Simulation summary

crystal; symmetry; functional; remark; result; experiment
Ta6C2N (20-21) surface; P-31m, trigonal; r2SCAN meta-GGA; -; γ_surf 3.30 J m⁻²; -
dizirconium carbide; P-3m1, trigonal; r2SCAN meta-GGA; -; formation energy per atom -0.69 eV atom⁻¹; -
V3AlN; Cmcm, orthorhombic; r2SCAN meta-GGA; -; "density 5.40 g/cm^3; atomization energy per atom 5.21 eV atom⁻¹; DOS(E_F) 0.707 per eV per atom"; -
Mn3Ni4Sb3 (110) surface; Imm2, orthorhombic; RPBE; -; "adsorption energy of atomic carbon at the GGA-RPBE level 1.98 eV; adsorption energy of atomic oxygen at the GGA-RPBE level -0.41 eV; RPBE adsorption energy difference E_ads(C) − E_ads(O) 2.38 eV"; -
LiMgHf2Al2 (001) surface; P-4m2, tetragonal; DFT (PBE); -; γ_surf 1.09 J m⁻²; -
Ba2LuCu3O6; P4/mmm; r2SCAN meta-GGA; -; "maximum magnetic moment on an individual atom 0.50 μ_B; net magnetization 0.00 T; FM stabilisation energy against the most favourable competing order -63 meV per magnetic atom"; -
MoS2 with 10^20.7 niobium dopant atoms per cubic centimetre, synthesized at 1100 °C with the anion share set to 0.86; -; HSE06 defect energies with mass action; -; "common logarithm of the number of holes per cubic centimeter 20.70; log10 dopant solubility [cm^-3] 20.68; solute supersaturation Δμ 0.0147 eV"; -
NaAlTe2; I-42d, tetragonal; r²SCAN+rVV10; -; formation energy per atom -0.81 eV atom⁻¹; -
BaYAgTe3; Cmcm, orthorhombic; r²SCAN+rVV10; -; volume 32.0 Å³/atom; volume 31.42 Å³/atom (diffraction)
delafossite CuAlO2; R-3m; HSE06 hybrid DFT; -; theoretical band gap 3.48 eV; -
WC-type ruthenium monoboride (11-21) surface; -; r2SCAN meta-GGA; -; workfunction 4.48 eV; -
Ba(OH)Br; Pnma; r2SCAN meta-GGA; -; "hole self-trapping energy 0.93 eV; hole polaron level above the VBM 2.81 eV"; -
BAs with 10^19.1 beryllium dopant atoms per cubic centimetre, synthesized at 900 °C with the anion share set to 0.5; -; r²SCAN; an upper limit; decimal logarithm of the compensation charge density in cm⁻³ 12; -
ordered Hg0.25Zn0.75S (110) surface; I-42m, tetragonal; band alignment in G0W0 (on r²SCAN's bands); -; "G0W0 ionization potential 7.11 eV; G0W0 electron affinity of the most stable surface 4.44 eV"; -
Be4Al5B11O28; P1, triclinic; r2SCAN meta-GGA; -; high-frequency dielectric constant ε_∞ (r2SCAN) 2.74; -
Cs3TaS4; I-43m; HSE06 hybrid DFT; -; theoretical band gap 3.68 eV; -
GdZnPO; R-3m, rhombohedral; r²SCAN+rVV10; -; "density 6.72 g/cm^3; formation energy ΔE_cp relative to the most competing phases -77 meV per atom; atomization energy per atom 5.17 eV atom⁻¹"; -
Ba2ZnBiN (100) surface; P2_1/m, monoclinic; r²SCAN+rVV10; -; γ_surf 0.66 J m⁻²; -
Na8(O2)(PO4)2; P-1, triclinic; DFT (PBEsol); -; volume 13.5 Å³/atom; -
LaRhGe; Pmmn; r²SCAN+rVV10; -; volume 21.6 Å³/atom; -
gadolinium borate; Pnma, orthorhombic; r2SCAN meta-GGA; the magnetic order is undecided; net magnetization 0.00 μ_B/atom; GdBO3 (C2/c): saturation moment per atom 1.32 μB (powder, 2 K, magnetisation saturated in 9 T)
Sc5C2O3; I4/mmm, tetragonal; r2SCAN meta-GGA; -; volume 11.7 Å³/atom; -
sodium bismuth sulfide; R-3m, rhombohedral; r2SCAN meta-GGA; -; volume 23.9 Å³/atom; -
strontium disulfide (112) surface; I4/mcm, tetragonal; r²SCAN+rVV10; -; ionization potential 3.96 eV; -